MoSTe (R3m) / HSE06@PBE / calculated direct gap E<sub>g</sub>,dir 1.831 eV
cubic LiRh<sub>2</sub>As (Fm-3m), (110) facet, 8.3 Å slab / r2SCAN+rVV10 (remark: doubtful: it includes the strain energy of another functional's geometry) / surface energy per unit area 1.4 J/m^2
pyrite-type RuSe<sub>2</sub>, (001) facet, 5.9 Å slab / HSE06@PBE / calculated E<sub>g</sub> 1.2 eV [lab value: bulk RuSe2 (Pa-3): optical gap 1.0 eV (300 K, direct)]
hexagonal close-packed Ge / GGA-PBEsol / density of states within about 0.2 eV of the Fermi energy 0.422 states/eV per atom / mean magnitude of the group velocity on the Fermi surface 14.52 10⁵ m/s
orthorhombic TiVO<sub>4</sub> (Cmmm), (010) facet, 13.0 Å slab / GGA-PBEsol / density of states within about 0.2 eV of the Fermi energy 0.372 states/eV per atom / spin polarisation near the Fermi level 99.58 % / maximum site-projected spin moment 1.067 Bohr magnetons
YInSc2N4 (Pmm2) / DFT-LDA / electron band mass 0.25 m_0
monoclinic GaAlO<sub>3</sub> (Cc), P substituting for O (next to 1 Al and 2 Ga), on 1 of 24 sublattice sites / HSE06@PBE / calculated HOMO-LUMO energy gap ΔE<sub>HL</sub> 2.433 eV / net μ<sub>spin</sub> per cell 1 Bohr magnetons / maximum site-projected spin moment 0.303 Bohr magnetons
ZrTaCN (R3m), (11-20) surface, 9.6 Å film / PET-OMat-S (machine-learned potential) / surface energy per unit area 2.5 J/m^2
GaAs / GGA-PBE (remark: doubtful: the gap is so narrow that the bands may be crossed or inverted) / calculated E<sub>g</sub> 0.1 eV [lab value: band gap 1.43 eV (zincblende)]
monoclinic ordered Hf<sub>0.75</sub>Zr<sub>0.25</sub>N (C2/m), (010) facet, 4.8 Å slab / DFT-LDA / density of states within about 0.2 eV of the Fermi energy 0.669 states/eV per atom
2H-TaS2 (P63/mmc), sheet, 1 layer / optB88-vdW / workfunction 6.2 eV [lab value: TaS2 (P63/mmc): work function 5.6 eV]
geikielite (MgTiO<sub>3</sub>) / GGA-PBEsol / calculated direct gap E<sub>g</sub>,dir 3.567 eV [lab value: band gap 3.7 eV (geikielite)]
Ag2In3 (P-3m1), (0001) surface, 11.7 Å film / MACE-MPA-0 (machine-learned potential) / surface energy per unit area 0.4 J/m^2
NiAs-type SnCu, neutral O interstitial, simulation box of 32 atoms / r²SCAN / density of states within about 0.4 eV of the Fermi energy 0.301 states/eV per atom
cubic Al<sub>3</sub>Ag (Pm-3m), (111) facet, 7.0 Å slab / PET-OMAD-S (machine-learned potential) / surface energy per unit area 0.8 J/m^2
KYF2I2 (R3m) / PBE+D3(BJ) / length of lattice vector a 4.194 Å / lattice parameter c 32.09 Å / volumetric mass density 4.278 g/cm^3 / average nearest-neighbor distance 2.636 Å / average spacing between neighboring layers 10.70 Å